Calculated properties

At the GGA-PBE level, NiAs-type NiTe [P63/mmc] shows a DOS near EF (about ±0.2 eV) of 0.609 states/eV per atom.

According to revPBE+SOC, alpha-Sn [Fd-3m] has a DOS near EF (about ±0.2 eV) of 0.062 states/eV per atom.

At the r²SCAN level, hexagonal Be [#194] (uniaxial [0001] strain of +2.4%) shows a DOS near EF (about ±0.2 eV) of 0.053 states/eV per atom, a Drude plasma energy ħω_p averaged over directions of 5.483 eV, a Drude ħω_p (ab-plane component) of 5.892 eV, a bare c-axis plasma frequency ωp,c of 4.555 eV, a directionally averaged resistivity–mean free path product of 21.87 10⁻¹⁶ Ω m² and an in-plane ρλ product of 19.41 10⁻¹⁶ Ω m².

According to r²SCAN, TiNbCN [R3m] has a DOS near EF (about ±0.2 eV) of 0.339 states/eV per atom, a ⟨vF⟩ of 6.405 10⁵ m/s, a Drude plasma energy ħω_p averaged over directions of 6.516 eV, a Drude ħω_p (ab-plane component) of 7.162 eV, a bare c-axis plasma frequency ωp,c of 4.977 eV and a directionally averaged resistivity–mean free path product of 8.528 10⁻¹⁶ Ω m².

At the GGA-PBEsol level, hcp La [P63/mmc] (-2.25% biaxial strain in the (10-10) plane) shows a DOS near EF (about ±0.2 eV) of 1.733 states/eV per atom, a Drude plasma energy ħω_p averaged over directions of 5.438 eV, a directionally averaged resistivity–mean free path product of 8.091 10⁻¹⁶ Ω m², an E(ε) − E(0) of 7.191 meV per atom and a direction-averaged in-plane stress σip (positive for tension) of -1.472 GPa.

According to GGA-PBE, cubic LiPd₇ [#225] has a DOS near EF (about ±0.2 eV) of 1.534 states/eV per atom.

According to RPBE, α-Ti (under 3 GPa) has a DOS near EF (about ±0.2 eV) of 1.083 states/eV per atom, a Drude plasma energy ħω_p averaged over directions of 3.801 eV, a Drude ħω_p (ab-plane component) of 3.758 eV, a bare c-axis plasma frequency ωp,c of 3.885 eV, a directionally averaged resistivity–mean free path product of 11.81 10⁻¹⁶ Ω m² and an in-plane ρλ product of 12.81 10⁻¹⁶ Ω m². As measured, Ti (P63/mmc) at ambient pressure has a plasma energy of 2.52 eV (Drude fit by eye to infrared optical constants).

According to GGA-PBE, hcp Sc [P63/mmc] (at 1.5 GPa) has a DOS near EF (about ±0.2 eV) of 1.960 states/eV per atom, a ⟨vF⟩ of 2.333 10⁵ m/s, a Drude plasma energy ħω_p averaged over directions of 3.875 eV, a Drude ħω_p (ab-plane component) of 3.162 eV, a bare c-axis plasma frequency ωp,c of 5.005 eV and a directionally averaged resistivity–mean free path product of 8.832 10⁻¹⁶ Ω m².

According to GGA-PBE, face-centered cubic Ir (sheared by +3.6% between the [001] and [110] axes) has a DOS near EF (about ±0.2 eV) of 0.967 states/eV per atom, a ⟨vF⟩ of 7.481 10⁵ m/s, a Drude plasma energy ħω_p averaged over directions of 10.40 eV, a directionally averaged resistivity–mean free path product of 3.728 10⁻¹⁶ Ω m², an E(ε) − E(0) of 15.27 meV per atom and a shear component of the stress tensor of 9.433 GPa. Experimentally, Ir (Fm-3m) has a product of resistivity and mean free path of 3.8 10⁻¹⁶ Ω m² (film, 295 K, by Fuchs' model, Fuchs-Sondheimer fit of resistivity against thickness).

According to SCAN, cubic W₃Ni [#221] has a DOS near EF (about ±0.2 eV) of 0.709 states/eV per atom.

At the r2SCAN+rVV10 level, cubic AgZn [#227] shows a DOS near EF (about ±0.2 eV) of 0.236 states/eV per atom and a ⟨vF⟩ of 14.77 10⁵ m/s.

According to LDA, L12 NbRh₃ has a DOS near EF (about ±0.2 eV) of 0.545 states/eV per atom and a ⟨vF⟩ of 5.417 10⁵ m/s.

At the r²SCAN level, tetragonal LaRuGa [#129] shows a DOS near EF (about ±0.2 eV) of 0.378 states/eV per atom, a Hill shear modulus of 26.99 GPa, a Hill-averaged Young's modulus of 70.79 GPa, a C11 of 155.5 GPa, a C12 of 64.78 GPa and a C13 of 26.01 GPa.

According to GGA-PBEsol, fluorite-type ScH₂ has a DOS near EF (about ±0.2 eV) of 0.233 states/eV per atom, a ⟨vF⟩ of 5.664 10⁵ m/s, a Drude plasma energy ħω_p averaged over directions of 4.785 eV and a directionally averaged resistivity–mean free path product of 12.41 10⁻¹⁶ Ω m².

According to GGA-PBEsol, tetragonal LuCu₂Si₂ [#139] (using the CaCu₂Si₂ cell parameters) has a DOS near EF (about ±0.2 eV) of 0.245 states/eV per atom.

According to GGA-PBEsol, Nb [Im-3m] has a DOS near EF (about ±0.2 eV) of 1.468 states/eV per atom, a ⟨vF⟩ of 5.773 10⁵ m/s, a Hill shear modulus of 29.89 GPa, a Hill-averaged Young's modulus of 85.05 GPa, a C11 of 264.7 GPa and a C12 of 143.1 GPa. Measurements on it find a shear modulus of 37.5 GPa (bcc, polycrystal, 298 K), a Young's modulus of 103 GPa (wire), a C11 of 246 GPa (single crystal, 300 K) and a C12 of 135 GPa (single crystal, 300 K).